{"compound": "alpha-ZnP2(001) slab", "system": "film thickness 4.6 Å", "method": "PBE", "remark": "doubtful: it includes the strain energy of another functional's geometry", "surface energy [J m⁻²]": 0.51}
{"compound": "AlB2N2P", "space_group": "Imm2", "system": "neutral point defect v_B (next to 4 N), vs. pure elements, 30 atoms/cell", "method": "MACE-MPA-0 (machine-learned potential)", "ΔEf [eV]": 0.75}
{"compound": "ordered In0.5Ga0.5P0.5As0.5(100) slab", "space_group": "Pmn21", "system": "film thickness 6.2 Å", "method": "LDA", "E_vac − E_VBM [eV]": 5.32}
{"compound": "Mo2S3Se", "space_group": "Cm", "system": "sheet, 2 layers", "experiment": "Mo2S3Se (alloy, P63/mmc): optical gap = 1.79 eV (1 layer, photoluminescence)", "method": "LDA", "theoretical VBM–CBM gap [eV]": 1.02}
{"compound": "ordered PbSe0.5Te0.5(001) slab", "space_group": "P-1", "system": "film thickness 7.3 Å", "method": "PBEsol", "surface energy [J m⁻²]": 0.44}
{"compound": "V2CB", "system": "(110) film, about 8 Å thick ({100} on the underlying cubic axes), with Nb for the outermost V", "method": "LDA", "density of states within about 0.2 eV of the Fermi energy [states/eV per atom]": 0.381}
{"compound": "L10 NiPt", "space_group": "P4/mmm", "experiment": "Ni0.5Pt0.5 (alloy, Fm-3m): ordered moment = 0.28 μB (for Ni, magnetic diffuse neutron scattering)", "method": "PBEsol", "density of states within about 0.4 eV of the Fermi energy [states/eV per atom]": 1.454, "spin polarisation near the Fermi level [%]": -35.41, "largest atomic spin magnetic moment [μ_B]": 0.674}
{"compound": "ordered In0.75Ga0.25Te0.5Se0.5(100) slab", "space_group": "C2", "system": "film thickness 8.2 Å", "method": "LDA", "remark": "doubtful: it includes the strain energy of another functional's geometry", "surface energy [J m⁻²]": 0.22}